First-principles data

beryllium manganese fluoride (BeMnF4) in I41/amd | r2SCAN | net magnetic moment μ: 0.0 μ_B/atom
manganese rhodium boride (Mn2Rh2B) in P4/mmm | r2SCAN | ρ: 8.18 g cm⁻³ | energy above the convex hull of competing phases: 147 meV per atom | atomisation energy per atom: 5.02 eV per atom | electronic density of states at the Fermi level N(EF): 0.21 per eV per atom
Sc-Ni-Sn compound ScNiSn in P63/mmc | r2SCAN | net magnetic moment μ: 0.0 μ_B/atom
Al2B4Ca2O11 in P-1 | DD-r2SCANH | minimum direct energy gap less the fundamental gap with the dielectric-dependent hybrid DD-r²SCANH: 0.07 eV
Ag3PO4 in Cm | mBJ | calculated TB-mBJ bandgap: 2.00 eV
lithium mercury oxide (LiHgO) in R-3m | HSE06 | calculated band gap: 1.7 eV
Lu3P3S2Zn2 in R3m | r2SCAN+rVV10 | ΔEf: -1.5 eV per atom
WReRuGa in F-43m | PBE | rigidity modulus: 110 GPa | modulus of elasticity: 291 GPa
Li2BeSiO4 in I-4 | r2SCANh | calculated direct gap Eg^dir: 8.38 eV | ρ: 2.74 g cm⁻³ [experiment: Li2BeSiO4 (liberite, Pc): density = 2.688 g/cm³]
Sc-Zr-Mn compound ScZrMn4 in P-3m1 | r2SCAN | ΔEf: -0.2 eV per atom
GeTeTh in Pnma | HSE06 | calculated band gap: 0.0 eV
Mn5Ga4Al in P4/mmm | r2SCAN | net magnetic moment μ: 0.0 μ_B/atom
Cs4BiSbCl12 in R-3m | r2SCAN+rVV10 | ΔEf: -1.7 eV per atom
chalcopyrite AgSe2Tl in I-42d | HSE06 | calculated direct gap Eg^dir: 0.06 eV | ρ: 6.65 g cm⁻³ | energy above the convex hull of competing phases: -36 meV per atom
Cu-Ga compound Cu3Ga in Pm-3m | r2SCAN | ρ: 8.91 g cm⁻³ | atomisation energy per atom: 3.73 eV per atom | electronic density of states at the Fermi level N(EF): 0.28 per eV per atom
tantalum tungsten germanide (Ta4W3Ge) in I4/mcm | r2SCAN | volume: 17 Å^3/atom
CsCl-type thallium chloride | HSEsol | volume: 27 Å^3/atom [experiment: volume = 29.68 Å³/atom (diffraction)]
BaCoO6Te2 in P21 | r2SCAN+U | net magnetic moment μ: 0.0 μ_B/atom
NaFePt2O6 in P21/m | r2SCAN+U | net magnetic moment μ: 0.0 μ_B/atom
rubidium cobalt sulfide (Rb5Co2S5) in P21/m | r2SCAN | maximum local magnetic moment: 2.42 μ_B | magnetisation μ0M: 0.03 T | energy change from FM to the most stable non-FM ordering: -60 meV per magnetic atom
H2Mg8O9 in P-1 | r2SCAN+rVV10 | K0: 138 GPa
As2CaSi in I-42d | r2SCANh | net magnetic moment μ: 0.0 μ_B/atom
MgIrO3 in R-3 | r2SCAN+rVV10 (remark: the magnetic order is undecided) | maximum local magnetic moment: 0.52 μ_B | magnetisation μ0M: 0.22 T | energy change from FM to the most stable non-FM ordering: 0.0 meV per magnetic atom
Al3CrO6 in R-3 | r2SCAN+U | rigidity modulus: 151.7 GPa | modulus of elasticity: 379 GPa
TlBa2BiO6 in R-3 | r2SCAN | ΔEf: -1.9 eV per atom
calcium cobalt rhodium silicide (CaCoRh2Si2) in Cmmm | r2SCAN | ΔEf: -0.8 eV per atom
IO4PSn2 in Ama2 | r2SCAN+rVV10 | calculated direct gap Eg^dir: 2.18 eV
GeO6Sn2 in P42/mnm | PBE | K0: 181 GPa
lutetium aluminum garnet (LuAG) | HSE06 | calculated direct gap Eg^dir: 6.64 eV | ρ: 6.70 g cm⁻³ | energy above the convex hull of competing phases: -27 meV per atom [experiment: optical gap = 7.28 eV (8 K, host exciton peak), density = 6.67 g/cm³ (garnet)]
lead carbonate (PbCO3) in R3m | HSE06 | calculated direct gap Eg^dir: 4.95 eV [experiment: PbCO3 (Pnma): band gap = 4.4 eV]
tantalum vanadium nitride (TaV2N2) in P63/mmc | r2SCAN | net magnetic moment μ: 0.0 μ_B/atom
sodium holmium oxide (NaHoO2) in R-3m | r2SCAN (remark: 4f moments left out) | net magnetic moment μ: 0.0 μ_B/atom